First-principles data

crystal & space group & system & expt. & functional & remark & result \\
\hline
ordered CdSe0.125Te0.875 & #25 & - & - & DFT-r2SCAN & - & average volume per atom 34.4 Å³/atom \\
SnSTe & #10 & - & - & r²SCAN+rVV10 & - & bulk modulus B0 30 GPa \\
Cd3Se2Te & #157 & - & - & DFT-r2SCAN & - & calculated bandgap energy 0.88 eV \\
WNiP & #189 & -1.2% uniaxial deformation along [0001] & - & MACE-MPA-0 (machine-learned potential) & - & average volume per atom 12.2 Å³/atom \\
C2Si3 & #74 & - & - & AM05 & doubtful & DOS near EF (about ±0.2 eV) 0.165 states/eV per atom \\
LaYScGaC & #47 & +1.6% isotropic strain within the (001) plane & - & DFT-r2SCAN & - & average volume per atom 23.4 Å³/atom \\
TiF3Cl & #221 & - & - & DFT-PBEsol & doubtful: the run may have ended in a false, metastable or unconverged electronic or spin state & DOS near EF (about ±0.2 eV) 0.966 states/eV per atom \\
In4Ga2P5As & #156 & - & - & DFT-PBEsol & - & bulk modulus B0 68 GPa \\
Ac2SeTeF2 & P-3m1 & - & - & DFT-HSE06 & - & C33 106.7 GPa; C44 41.42 GPa; ν_VRH 0.271; aggregate compressional wave velocity VP 4.047 km s⁻¹; transverse sound velocity vt of the polycrystalline aggregate 2.269 km s⁻¹; elastic Debye temperature θD 258.3 K \\
U2OsC2 & #139 & - & - & DFT-r2SCAN & doubtful; without LO-TO splitting & highest-frequency Γ mode without LO–TO splitting 597 cm⁻¹ \\
Ni3In2Te2 & C2/m & +1.5% biaxial strain in the (100) plane, other dimensions held & - & DFT-PBEsol & - & DOS near EF (about ±0.2 eV) 0.499 states/eV per atom; strain-induced change in total energy 4.823 meV/atom; half-trace of the in-plane stress tensor (compression negative) 2.714 GPa \\
perovskite ZnGeO3 & #62 & - & - & HSE06+BSE & - & R(589 nm) 12.32 %; real refractive index (589 nm) 2.082 \\
TaMoCo6 & #187 & - & - & DFT-PBEsol & - & formation enthalpy -0.19 eV atom⁻¹ \\
H4NiNBr3 & #173 & - & - & PET-OMat-S (machine-learned potential) & - & formation enthalpy -0.59 eV atom⁻¹ \\
LaScCu2O4 & P-3m1 & - & - & SevenNet-l3i5 (machine-learned potential) & - & average volume per atom 15.8 Å³/atom \\
Ba3Mg3In2Ga & #189 & - & - & DFT (LDA) & - & DOS near EF (about ±0.2 eV) 0.904 states/eV per atom \\
CsRb3Gd4Se8 & R-3m & - & - & DFT-r2SCAN & - & average volume per atom 31.9 Å³/atom \\
Mn3FeB3C & #6 & +2.4% isotropic strain within the (001) plane & - & AM05 & - & DOS near EF (about ±0.2 eV) 0.512 states/eV per atom; spin polarisation in the vicinity of the Fermi level -47.14 %; max. atomic spin moment ms 1.682 μB \\
Pb2CrWO6 & Fm-3m & - & - & DFT-r2SCAN & - & average volume per atom 12.4 Å³/atom \\
LiS8 & #8 & 1.5 GPa & - & WC & - & DOS near EF (about ±0.2 eV) 0.201 states/eV per atom \\
SO3 & #14 & +3% isotropic strain within the (001) plane & unstrained SO3 (P21/c): volume = 13.78 Å³/atom (diffraction) & rev-vdW-DF2 & - & average volume per atom 13.7 Å³/atom \\
Ga2GeTe & Aem2 & - & - & DFT-PBEsol & - & ΔE vs. I-42d order 17.94 meV/atom \\
ordered Hf0.75Zr0.25N & #221 & - & - & DFT (LDA) & - & DOS near EF (about ±0.2 eV) 0.315 states/eV per atom \\
hexagonal CsNiF3 & - & AFM, alternating (0001) planes & - & SCAN0 & - & calculated bandgap energy 8.34 eV \\